compound & symmetry & case & functional & remark & result & observed \\
\hline
Cu3Ir4Ge2 & P-3m1 & - & HISS & - & near-Fermi-level density of states (DOS, window half-width ≈ 0.2 eV) 0.325 states/eV per atom & - \\
Tb$_{2}$LaK$_{3}$S$_{6}$ & C2/m, no. 12 & - & GGA-PBEsol & - & mass density 4.043 g/cm³; avg. NN distance r$_{NN}$ 2.857 Å; lattice parameter a 7.087 Å; lattice parameter b 12.28 Å; lattice parameter c 7.614 Å; angle between the a and c axes of the conventional cell 108.1 ° & - \\
IrPbF$_{6}$ & R$\bar{3}$, no. 148 & - & HISS & doubtful: it relaxed to a cell whose proportions differ from the given one's by over 8% & calculated band gap 3.19 eV & - \\
FeTe & P6$_{3}$/mmc, no. 194 & - & GGA-PBEsol & - & lowest Γ-point phonon frequency excluding acoustic modes (imaginary reported as negative) 140.5 cm⁻¹ & - \\
GeBr$_{4}$ & I$\bar{4}$2m, no. 121 & - & rev-vdW-DF2 & - & atomic volume 34.2 A^3/atom & GeBr4 (P21/c): volume 34.68 Å³/atom (93 K, diffraction) \\
Zn$_{3}$MgS$_{2}$Se$_{2}$ & R3m, no. 160 & - & r2SCAN+SOC & doubtful: it includes the strain energy of another functional's geometry & formation energy from the elements -0.83 eV/atom & - \\
InPdMg$_{2}$ & P4/mmm, no. 123 & - & HSE & - & calculated band gap 0.00 eV & - \\
InAl3As4 & P-43m & +0.8% uniaxial strain along [001] & GGA-PBEsol & - & lowest Γ-point phonon frequency excluding acoustic modes (imaginary reported as negative) 65.89 cm⁻¹; average κ$_{L}$ at 300 K 23.16 W m-1 K-1; κ$_{L}$ perpendicular to c at 300 K 23.11 W m-1 K-1; phonon thermal conductivity along the c-axis at 300 K 23.25 W m-1 K-1; Tr(κ$_{L}$)/3 at 300 K with zero isotopic mass variance 23.20 W m-1 K-1 & - \\
AlGa$_{3}$P$_{2}$Sb$_{2}$ & R3m, no. 160 & +2.4% uniaxial strain along [11-20], other dimensions held & PET-OMAD-S (machine-learned potential) & without LO-TO splitting & top zone-centre optical mode 406 cm⁻¹ & - \\
In2GaAlSb3As & P1 & +2% biaxial strain in the (001) plane & PBEsol0 & - & atomic volume 29.8 A^3/atom & - \\
Sc2GeN & P63/mmc & - & LDA & - & formation energy from the elements -1.59 eV/atom & - \\
InPdLi$_{2}$ & F$\bar{4}$3m, no. 216 & - & GGA-PBEsol & - & formation energy from the elements -0.49 eV/atom & - \\
AgLaF$_{4}$ & P4/mmm, no. 123 & - & PBE0-1/3 & - & reflectivity at 589 nm 4.064 %; refractive index n (λ = 589 nm) 1.505; extinction coefficient at 589 nm 0.000; refractive index n (λ = 193 nm) 1.597; extinction coefficient at 193 nm 0.000 & - \\
Ga$_{2}$AlZr$_{6}$N$_{3}$ & C2/m, no. 12 & - & optB86b-vdW & doubtful: it includes the strain energy of another functional's geometry & formation energy from the elements -1.23 eV/atom & - \\
La2Sc2Si2N & I4/mmm & - & HSE & without LO-TO splitting & top zone-centre optical mode 441 cm⁻¹ & - \\
AuNbTi$_{2}$ & Fm$\bar{3}$m, no. 225 & - & SevenNet-0 (machine-learned potential) & - & Hill-averaged shear modulus G$_{H}$ 3.64 GPa; Young's modulus E in the Hill approximation 10.82 GPa; stiffness matrix element C11 153.5 GPa; stiffness matrix element C12 151.2 GPa; stiffness matrix element C44 7.40 GPa; ν$_{H}$ 0.488 & - \\
Mg$_{5}$Hf & Cmmm, no. 65 & - & PET-MAD-S 1.6 (machine-learned potential) & - & lowest Γ-point phonon frequency excluding acoustic modes (imaginary reported as negative) 145.7 cm⁻¹ & - \\
Cu$_{3}$K$_{2}$RbAsP & R3m, no. 160 & - & LDA & - & bulk modulus B 34 GPa & - \\
Sc$_{2}$SiTe & R3m, no. 160 & - & GGA-PBEsol & - & stiffness matrix element C13 60.33 GPa; stiffness matrix element C33 106.6 GPa; stiffness matrix element C44 51.58 GPa; orientationally averaged unscreened plasma frequency 2.698 eV; Drude ħω_p (ab-plane component) 2.498 eV; intraband plasma frequency ω$_{p}$ (E ∥ c) 3.059 eV & - \\
Zr$_{2}$GeS$_{5}$Te & Cm, no. 8 & - & HSE & doubtful: it includes the strain energy of another functional's geometry & formation energy from the elements -1.10 eV/atom & - \\
Sc$_{4}$CdC$_{2}$S & P$\bar{6}$m2, no. 187 & on the lattice of MgSc4C2S & GGA-PBEsol & - & near-Fermi-level density of states (DOS, window half-width ≈ 0.2 eV) 0.569 states/eV per atom & - \\
Sr$_{6}$As$_{3}$ICl$_{2}$ & C2/m, no. 12 & - & MACE-MPA-0 (machine-learned potential) & - & formation energy from the elements -1.65 eV/atom & - \\
SnSb2S2Te2 & R3m & +2.4% uniaxial strain along [1-100] & LDA & - & atomic volume 26.7 A^3/atom & - \\
ordered In$_{0.5}$Ga$_{0.5}$N & R$\bar{3}$m, no. 166 & -0.8% biaxial strain in the (10-10) plane & GFN1-xTB (tight binding) & - & atomic volume 12.5 A^3/atom & - \\